Calculated properties

With DFT-r2SCAN, we obtain for La5Ag (P4/mmm) (+2% biaxial strain in the (110) plane) a lowest ω_opt(Γ) (< 0 if imaginary) of 36.41 1/cm.

With DFT-PBEsol, we obtain for cubic Lu-Ir compound LuIr₂ (Fd-3m, no. 227) a ρ(300 K) of 74.3 micro-ohm cm.

Calculations on tetragonal yttrium scandium indium nitride YScIn₂N₄ (I-4m2, no. 119) (ε_biax = +1.5% in the (001) plane) with MS0 yield a calculated bandgap energy of 1.37 eV.

Calculations on cubic Sc-Mn-Co compound ScMnCo₄ (F-43m, no. 216) (in the YMnCo₄ lattice) with LDA+U yield a density of electronic states g(E) within roughly 0.2 eV on either side of the Fermi level of 1.385 states/eV per atom, a near-EF spin polarization of -39.13 % and a largest on-site spin moment of 3.330 μB.

Calculations on CaYZn (I4mm) with DFT-r2SCAN yield a ρ(300 K) of 56.3 micro-ohm cm.

With HSEsol, we obtain for rhombohedral Al₄Sb₃As (R-3m, no. 166) a volume per atom of 21.4 Å³ per atom.

In experiments on unstrained MoTe2 (2H, P63/mmc), a = 3.521, c = 13.966 Å (XRD). In experiments on unstrained MoTe2 (P63/mmc), the density is 7.7 g/cm³. Calculations on 2H-MoTe2 (P63/mmc) (+1% uniaxial strain along [11-20]) with r2SCAN+rVV10 yield an a-axis length of 3.549 Å, a lattice parameter c of 14.18 Å, a density of 7.497 g/cm³, an average nearest-neighbour interatomic distance of 2.721 Å, a shortest Mo–X distance (X in the first shell) of 2.721 Å and a maximum first-shell Mo–neighbour separation r_max of 2.729 Å.

With DD-RSH-CAM, we obtain for Lu4Te3S3 (Pm) a calculated bandgap energy of 1.84 eV.

With EAM (force field), we obtain for TiPt6Pd (P4/mmm) (-1% biaxial strain in the (001) plane) a lowest ω_opt(Γ) (< 0 if imaginary) of 66.70 1/cm.

With DFT-r2SCAN, we obtain for tetragonal Rb₂ZrCl₄Br₂ (I4/mmm, no. 139) (in the Rb₂TiCl₄Br₂ lattice) an ε∞ (isotropic average) of 3.121, a direction-averaged n(0) of 1.767 and a birefringence (ne − no) of 0.053.

With DFT-HSE06, we obtain for rhombohedral barium rhodium arsenide BaRh₂As (R-3m, no. 166) a volume per atom of 22.0 Å³ per atom.

As measured, TiCo2Sn (Fm-3m) has a saturation moment per atom of 0.49 μB (full Heusler). With DFT-r2SCAN, we obtain for full-Heusler TiCo₂Sn a net magnetization of 0.50 Bohr magnetons per atom.

With DFT-r2SCAN, we obtain for Pd4InGaAl4 (C2/m) (-2% uniaxial strain along [001]) (remark: without LO-TO splitting) a top zone-centre optical mode of 336 1/cm.

Calculations on tetragonal Cr-Fe-Co-Al compound Cr₂FeCoAl₈ (I4/mmm, no. 139) with DFT-PBEsol (remark: not the ground state) yield a density of 4.568 g/cm³, an average nearest-neighbour interatomic distance of 2.522 Å, an a-axis length of 4.267 Å, a lattice parameter c of 17.36 Å and an average distance from the Cr site to its 8 nearest neighbors of 2.554 Å.

Calculations on monoclinic lithium yttrium iodide LiYI₄ (C2/m, no. 12) with HSE06+D3 yield a calculated bandgap energy of 3.23 eV.

With DFT-HSE06, we obtain for hexagonal Sc-Ag-Zn compound Sc₃Ag₂Zn₃ (P-62m, no. 189) a calculated bandgap energy of 0.00 eV.

With r2SCAN+D3(BJ), we obtain for rhombohedral KGaSSe (R3m, no. 160) (in the TlGaSSe lattice) an average nearest-neighbour interatomic distance of 2.736 Å and an average distance from the K site to its 4 nearest neighbors of 3.177 Å.

Measurements on Ag2CdSnS4 (phase not stated) find a formation enthalpy of -383.3 kJ/mol, or -0.4966 eV/atom (298 K). Calculations on tetragonal silver cadmium tin sulfide Ag₂CdSnS₄ (I-42m, no. 121) with r2SCAN+SOC yield a formation energy from the elements of -0.47 eV/atom.

In experiments on MgSiO3 (Pbca), the volume is 10.42 Å³/atom (diffraction). Calculations on rhombohedral magnesium metasilicate (MgSiO₃) (R32, no. 155) with DFT-HSE06 yield a volume per atom of 8.6 Å³ per atom.

With HISS, we obtain for B2 NiAl (Pm-3m) a density of electronic states g(E) within roughly 0.2 eV on either side of the Fermi level of 0.274 states/eV per atom and an average electron speed at the Fermi level of 10.51 10⁵ m/s.

Calculations on trigonal Mg-Lu-Pt-Al compound MgLuPt₂Al₂ (P-3m1, no. 164) with DFT-r2SCAN yield a formation energy from the elements of -1.03 eV/atom.

With DFT-r2SCAN, we obtain for trigonal TiSi₅C₆ (P3m1, no. 156) a CBM effective mass of 1.19 m₀.

Calculations on rhombohedral ZnAlInTiO₆ (R3, no. 146) with DFT (LDA) yield a CBM effective mass of 0.69 m₀.

With DFT-r2SCAN, we obtain for tetragonal scandium phosphide Sc₂P (P4/nmm, no. 129) a calculated bandgap energy of 0.00 eV.

With DFT-PBEsol, we obtain for orthorhombic Mn-Os-Al compound MnOs₂Al₃ (Cmmm, no. 65) (in the MnFe₂Al₃ lattice) a density of electronic states g(E) within roughly 0.4 eV on either side of the Fermi level of 0.758 states/eV per atom, a maximum zone-centre vibrational frequency of the computational cell of 420.0 1/cm and a largest on-site spin moment of 2.417 μB.

With DFT (LDA), we obtain for cubic Zr-Fe-Rh-Ga compound ZrFeRhGa (F-43m, no. 216) a density of electronic states g(E) within roughly 0.2 eV on either side of the Fermi level of 0.159 states/eV per atom and an average electron speed at the Fermi level of 3.004 10⁵ m/s.

With DFT-HSE06, we obtain for Ni4AgAl5 (P4/mmm) a calculated bandgap energy of 0.00 eV.

As measured, PtS2 (P-3m1) has a highest zone-centre phonon of 343 cm⁻¹ (film, Raman). Calculations on 1T-platinum(IV) sulfide (+3.38% shear deformation between [1-100] and [0001]) with DFT (LDA) (remark: doubtful: it relaxed to a cell whose proportions differ from the given one's by over 8%; without LO-TO splitting) yield a top zone-centre optical mode of 339 1/cm.

With optPBE-vdW, we obtain for tetragonal Al₄AsTe₃ (I4/mmm, no. 139) a formation energy from the elements of -0.23 eV/atom.

Calculations on GaSi5 (P-6m2) (on the lattice of GaAl5) with DFT-r2SCAN yield an average nearest-neighbour interatomic distance of 2.746 Å and an average distance from the Si site to its 12 nearest neighbors of 2.821 Å.

With DFT-PBEsol, we obtain for orthorhombic Pt-Zn compound Pt₃Zn (Cmmm, no. 65) a formation energy from the elements of -0.33 eV/atom.

With DFT-PBEsol, we obtain for SrAuSb (P-6m2) a bulk elastic modulus of 54 GPa.